Simulation summary

With PBE, we obtain for N substituting for O (4-fold site) in Sr2RuSnO6 in I4/m (8.33% N) (remark: not the ground state; doubtful) a spin polarization near E_F of -34.96 % and a net spin magnetization integrated over the cell of 2.396 μ_B.
With r2SCAN, we obtain for N_C in tetragonal Si5C in I-4m2 (sublattice concentration 1/5) an electronic DOS in a window of about ±0.4 eV centered on the Fermi energy of 0.098 states/eV per atom.
Calculations on a (010) film of Ga2Se3 (t ≈ 12 Å, outermost Se atoms replaced with S) with WC yield an IP of 5.28 eV.
Calculations on C_N (next to 1 Nb and 5 Ti) in orthorhombic Ti3NbN4 in Cmmm (6.25% C-doped) with vdW-DF-cx yield an electronic DOS in a window of about ±0.4 eV centered on the Fermi energy of 0.419 states/eV per atom.
Calculations on neutral V_Al in cubic LiPtAl2 in Fm-3m (32-atom supercell, elemental reference states) with revTPSS (remark: doubtful: it includes the strain energy of another functional's geometry) yield a defect formation energy of 1.92 eV.
With LDA, we obtain for the (11-20) surface of ZrWC2 in P-6m2 (7.7 Å film) a workfunction of 3.59 eV.
With PBEsol, we obtain for the (11-20) surface of Sc3C2F in P-3m1 (9.9 Å film) a mean nearest-neighbor separation of 2.148 Å, a slab thickness between the outermost nuclei of 8.040 Å and a minimum nearest-neighbour distance of 2.065 Å.
Calculations on a sheet of In6Te3Se2S with PBEsol yield an alloy formation energy referenced to the corresponding In2TeSe and In2TeS sheets of 1.806 meV/atom.
Calculations on neutral V_W in tetragonal WO3 in P4/nmm (32 atoms per supercell) with BLYP (remark: doubtful: the moment doesn't fit the electron count, so bands are partly filled on this k-mesh) yield a net spin magnetization integrated over the cell of 2.32 μ_B and a highest spin moment of any atom of 0.295 μ_B.
With vdW-DF-C09, we obtain for the (0 0 1) FeB-type TiSi surface in Pnma (thickness t = 7.5 Å) a workfunction of 3.89 eV.
Calculations on rhombohedral CsBe2BO3F2 in R32 with HSE03 yield a calculated widest band gap in the vicinity of the Fermi level of 7.556 eV and a calculated energy of the lowest unoccupied state relative to the highest occupied state of 7.556 eV. As measured, it has an optical gap of 8.23 eV (UV absorption edge).
Calculations on monoclinic Mg3ZnSn2O8 in Pm with PBE yield an average electron effective mass of 0.27 m_0.
Calculations on the (11-20) rhombohedral GaBP2 surface in R3m (thickness t = 3.5 Å) with r2SCAN yield an IP of 5.87 eV.
With PBEsol, we obtain for neutral O_i in rhombohedral RhF3 in R-3c (32 atoms per supercell) a maximum host-atom displacement Δr_max of 1.115 Å.
With HSE06@PBE, we obtain for monoclinic Pb2GeSi3N8 in Pm a calculated energy gap of 1.69 eV.
Calculations on Zr3Au4Pb2 in P-62m with optB88-vdW yield a V/N of 21.0 Å³ per atom.
Calculations on the (1 1 0) L21 Co2MnGa surface (thickness t = 4.0 Å) with MACE-MPA-0 (machine-learned potential) yield an E_surf of 1.86 J m-2.
With PET-OMat-S (machine-learned potential), we obtain for tetragonal K2PdCl4 in P4/mmm a ΔH_f of -1.55 eV per atom. When it is measured, the formation enthalpy is -1095 kJ/mol (298.15 K).
Calculations on the (1 1 0) orthorhombic BaSrF2Cl2 surface in Imma (thickness t = 8.6 Å) with PET-MAD-S 1.6+D3(BJ) (machine-learned potential) yield an E_surf of 0.59 J m-2.
With r2SCAN, we obtain for tetragonal Na4MgTe2BrCl in I4mm (remark: doubtful: it includes the strain energy of another functional's geometry) a ΔH_f of -1.35 eV per atom.
With LDA, we obtain for the (010) surface of TaVF in Cm (6.1 Å film) an E_surf of 1.96 J m-2.
With non-SCC DFTB (tight binding), we obtain for SiO2 in Cc a V/N of 14.3 Å³ per atom. As measured, it has a volume of 14.74 Å³/atom (diffraction).
With BLYP, we obtain for the (11-20) surface of RuIr in P-6m2 (5.4 Å film) an electronic DOS in a window of about ±0.2 eV centered on the Fermi energy of 1.591 states/eV per atom.
With PBEsol, we obtain for monoclinic Li2GeSeS2 in Cc (remark: doubtful: it includes the strain energy of another functional's geometry) a ΔH_f of -0.85 eV per atom.